Benchmark for iridarsenite (IrAs2)

Band gap: calculated: r2SCAN 0.90 eV; HSE06 with spin-orbit coupling, on the r2SCAN structure 1.30 eV; mBJ 0.92 eV; r2SCAN, corrected for spin-orbit coupling 0.87 eV; mTASK, on the r2SCAN structure 0.99 eV; LDA 0.85 eV; rVV10 0.71 eV; GW (G0W0@HSE06) 1.37 eV; HSE06 1.31 eV; r2SCAN+D4 0.92 eV; BEEF-vdW 0.78 eV; PBE0 2.06 eV; PBEsol 0.87 eV; r2SCAN with spin-orbit coupling, on the r2SCAN structure 0.87 eV | measured: 1.0 eV (optical gap, arsenopyrite type, powder, 298 K, approximate value, diffuse reflectance)
Volume: calculated: MS2 17.18 Å³/atom; PBEsol 17.44 Å³/atom; r2SCAN+D3 17.4 Å³/atom; PBE 18.04 Å³/atom; HSE06 17.36 Å³/atom; HSE06+D3 16.76 Å³/atom; LDA 17.11 Å³/atom; OFR2 17.47 Å³/atom; r2SCAN 17.64 Å³/atom; LAK 18.25 Å³/atom; PBE0 17.35 Å³/atom; vdW-DF3-opt2 17.79 Å³/atom; HSEsol 17.02 Å³/atom; rVV10 18.71 Å³/atom | measured: 17.34 Å³/atom (diffraction)
Density: calculated: r2SCAN+rVV10 10.83 g/cm³; PBEsol 10.84 g/cm³; HSEsol 11.12 g/cm³; PBE 10.5 g/cm³; HSE06 10.9 g/cm³; r2SCAN 10.73 g/cm³ | measured: 10.92 g/cm³ (arsenopyrite, 298 K)